Cu2As (Fm-3m) by DFT (PBEsol) => volume per atom 15 Å^3/atom; vs expt.: Cu2As (P4/nmm): volume = 14.21 Å³/atom (diffraction)
NbNi3 (P63/mmc) by DFT (PBEsol) => electron-phonon resistivity at 300 K 25 uOhm cm
Ti3W2Al (P4/mmm) by hybrid DFT (HSE06) => average DOS within approximately ±0.2 eV of the Fermi level 0.643 states/eV per atom
KAg3HfSe4 (P-43m) by PET-OMat-S (machine-learned potential) => isotropic shear modulus μ (Hill approximation) 4.79 GPa, VRH-averaged elastic modulus E 13.60 GPa, single-crystal elastic constant C11 42.98 GPa, single-crystal elastic constant C12 20.58 GPa, single-crystal elastic constant C44 2.49 GPa, polycrystalline Poisson's ratio ν (Hill average) 0.419
In4Al2NAs5 (Pm), on the lattice of In4Al2NP5 by DFT (r2SCAN) => average nearest-neighbour interatomic distance 2.335 Å, mean bond length between the As site and its 4 nearest neighbours 2.485 Å
MgNiP (P4/nmm) by OFR2 => calculated bandgap energy 0.0 eV
Ge2Sn2S3Se (R3m) by DFT (r2SCAN) (remark: doubtful: it relaxed to a cell whose proportions differ from the given one's by over 8%) => lowest optical phonon frequency at Γ (imaginary shown as negative) 39.88 cm^-1
YRuGa5 (P4/mmm) by hybrid DFT (HSE06) => K_0 96 GPa
SnGe (Pmma) by TM => calculated bandgap energy 0.0 eV
Sc2SbSe (P4/mmm) by PET-OMAD-S (machine-learned potential) (remark: without LO-TO splitting) => highest phonon wavenumber at q = 0 (without LO–TO splitting) 270 cm^-1
TaNb3Pd8 (C2/m) by DFT (PBEsol) => volume per atom 15 Å^3/atom
B2CSe (I-42d) by DFT (r2SCAN) => crystallographic density D_x 4.742 g/cm3, average nearest-neighbour interatomic distance 1.775 Å, unit-cell parameter a 4.322 Å, lattice parameter c 8.442 Å, mean bond length between the Se site and its 4 nearest neighbours 2.094 Å
MgBeZn2Te4 (R3m) by LAK (remark: doubtful: it includes the strain energy of another functional's geometry) => E_f -0.6 eV/atom
Y2TiRh3 (P4/mmm) by DFT-LDA => volume per atom 17 Å^3/atom
CaRuN (P42/mmc) by DFT (PBEsol) (remark: without LO-TO splitting) => highest phonon wavenumber at q = 0 (without LO–TO splitting) 754 cm^-1
In3IrAu2 (P4/mmm) by vdW-DF-cx => volume per atom 19 Å^3/atom